Calculated properties

PET-OMat-S (machine-learned potential) predicts that RuRh4Si5 [Cmmm] (remark: without LO-TO splitting) has a maximum zone-center phonon frequency (no LO-TO splitting) of 284 1/cm.

r2SCAN meta-GGA predicts that trigonal KSc₂I₆ [P3̄1m, no. 162] has a formation energy from the elements of -1.59 eV per atom.

EAM (force field) predicts that orthorhombic TiCo₂NiAl₂ [Amm2, no. 38] (remark: without LO-TO splitting) has a maximum zone-center phonon frequency (no LO-TO splitting) of 317 1/cm.

r2SCAN+D3(BJ) predicts that trigonal In₄Ga₂Te₃Se₃ [P3m1, no. 156] has a volume per atom of 30.8 Å3/atom.

When ZnS (P63mc) is measured, the volume is 19.78 Å³/atom (16-layer polytype, diffraction). MACE-MPA-0 (machine-learned potential) gives ZnS [P63mc] a volume per atom of 20.2 Å3/atom.

r2SCAN meta-GGA predicts that cubic CuAlF₄ [P4̄3m, no. 215] has an electron band mass of 0.56 m_e.

DFT (PBEsol) predicts that Au2InSn [Pmmn] (started as P21/m) has a formation energy from the elements of -0.23 eV per atom.

r2SCAN+D3(BJ) predicts that Nb7Mo [P4/mmm] (-0.75% biaxial strain in the (110) plane) has a volume per atom of 17.3 Å3/atom.